{"compound": "rock-salt RbCl", "space_group": "Fm-3m", "method": "PBE+D3", "volume [Å³/atom]": 38, "experimental value": "volume = 35.60 Å³/atom (diffraction)"}
{"compound": "HfSiSe", "space_group": "P4/nmm", "method": "PET-OMAD-S (machine-learned potential)", "volume [Å³/atom]": 18, "experimental value": "volume = 18.27 Å³/atom (diffraction)"}
{"compound": "ZnGeN₂", "space_group": "R-3m", "system": "ε_biax = +1.2% in the (0001) plane", "method": "RPBE", "volume [Å³/atom]": 10, "experimental value": "unstrained ZnGeN2 (Pna21): volume = 11.40 Å³/atom (diffraction)"}
{"compound": "4H-Ag", "system": "initial symmetry P63/mmc", "method": "PBE", "volume [Å³/atom]": 18, "experimental value": "volume = 18.04 Å³/atom (diffraction)"}
{"compound": "B2 ScAg", "space_group": "Pm-3m", "method": "r2SCAN", "volume [Å³/atom]": 20, "experimental value": "volume = 19.86 Å³/atom (diffraction)"}
{"compound": "AlB2-type NbB2", "space_group": "P6/mmm", "method": "PET-OMAD-S (machine-learned potential)", "volume [Å³/atom]": 9}
{"compound": "ZnO", "space_group": "F-43m", "method": "SCAN", "volume [Å³/atom]": 12, "experimental value": "ZnO (P63mc): volume = 11.90 Å³/atom (293 K, diffraction)"}
{"compound": "half-Heusler LiZnAs", "space_group": "F-43m", "system": "pressure: 12 GPa", "method": "PET-MAD-S 1.6+D3(BJ) (machine-learned potential)", "volume [Å³/atom]": 14}
{"compound": "Cd₄SeS₃", "space_group": "Cm", "method": "PBEsol", "volume [Å³/atom]": 26}
{"compound": "Rb", "space_group": "Im-3m", "method": "PBEsol", "volume [Å³/atom]": 87, "experimental value": "volume = 88.14 Å³/atom (77 K, diffraction)"}
{"compound": "LaCu2", "space_group": "P6/mmm", "system": "at 2.5 GPa", "method": "optB88-vdW", "volume [Å³/atom]": 20, "experimental value": "LaCu2 (P6/mmm) at ambient pressure: volume = 20.76 Å³/atom (diffraction)"}
{"compound": "AlB2-type ZrB2", "space_group": "P6/mmm", "method": "PET-MAD-S 1.6 (machine-learned potential)", "volume [Å³/atom]": 10, "experimental value": "volume = 10.18 Å³/atom (diffraction)"}
{"compound": "L12 ScPd₃", "space_group": "Pm-3m", "method": "PBE", "volume [Å³/atom]": 16, "experimental value": "volume = 15.50 Å³/atom (diffraction)"}
{"compound": "AlInN₂", "space_group": "R-3m", "method": "PBEsol", "volume [Å³/atom]": 10}
{"compound": "rock-salt TiN", "space_group": "Fm-3m", "system": "at 10 GPa", "method": "PBEsol", "volume [Å³/atom]": 9, "experimental value": "TiN (Fm-3m) at ambient pressure: volume = 9.49 Å³/atom (diffraction)"}
{"compound": "antifluorite Li₂O", "system": "ε_biax = -1.2% in the (111) plane", "method": "PET-OMat-S (machine-learned potential)", "volume [Å³/atom]": 8, "experimental value": "unstrained Li2O (Fm-3m): volume = 8.22 Å³/atom (diffraction)"}
{"compound": "KLaO₂", "space_group": "R-3m", "method": "PET-OMAD-S (machine-learned potential)", "volume [Å³/atom]": 18, "experimental value": "volume = 18.49 Å³/atom (diffraction)"}
{"compound": "TiRuCN", "space_group": "P3m1", "method": "WC", "volume [Å³/atom]": 11}
{"compound": "Li3Sb", "space_group": "Fm-3m", "system": "+1.6% biaxial strain in the (001) plane", "method": "PBEsol", "volume [Å³/atom]": 17, "experimental value": "unstrained Li3Sb (Fm-3m): volume = 17.64 Å³/atom (diffraction)"}
{"compound": "Sr₃MgO₄", "space_group": "Pm-3m", "method": "rigid-ion Morse (force field)", "volume [Å³/atom]": 16}
{"compound": "Ca₃NSb", "space_group": "Pm-3m", "method": "PBE", "volume [Å³/atom]": 23, "experimental value": "volume = 22.87 Å³/atom (diffraction)"}
{"compound": "HfNbC2", "space_group": "R-3m", "method": "SevenNet-0 (machine-learned potential)", "volume [Å³/atom]": 12}
{"compound": "C15 ZrZn2", "space_group": "Fd-3m", "method": "r2SCAN", "volume [Å³/atom]": 16, "experimental value": "volume = 16.86 Å³/atom (diffraction)"}
{"compound": "Nb₂CSn MAX phase", "space_group": "P6₃/mmc", "method": "PW91", "volume [Å³/atom]": 16}